Benchmark for RbK2TbV2O8 (P-3m1)

Volume
- calculated, r2SCAN+rVV10: 16.41 Å³/atom
- calculated, r²SCAN: 16.75 Å³/atom
- measured: 17.04 Å³/atom (diffraction)